Calculated properties

ordered GeS0.125Se0.875 [No. 6], (001)-plane biaxial strain: +1.5% | DFT-PBE | calculated smallest direct gap: 0.946 eV
SrGaGeH [P3m1] | DFT-HSE06 | calculated smallest direct gap: 1.229 eV
tetragonal SrHfO3 [I4/mcm] | HSE06@PBE | calculated smallest direct gap: 6.005 eV [expt.: SrHfO3 (Pnma): band gap = 6.1 eV (film, spectroscopic ellipsometry)]
ordered InP0.8As0.2 [No. 160] | DFT-r2SCAN | calculated smallest direct gap: 0.783 eV
tungsten dioxide (WO2), two-dimensional (2D) nanosheet | DFT-PBE | calculated smallest direct gap: 1.986 eV
ordered Hf0.25Ti0.75O2 [No. 10], (100)-plane biaxial strain: -1% | DFT (LDA) | calculated smallest direct gap: 2.049 eV
zinc-blende Si0.5Ge0.5 [No. 216] | PBEsol0 | calculated smallest direct gap: 3.015 eV
cubic perovskite PZO | DFT-HSE06 | calculated smallest direct gap: 3.485 eV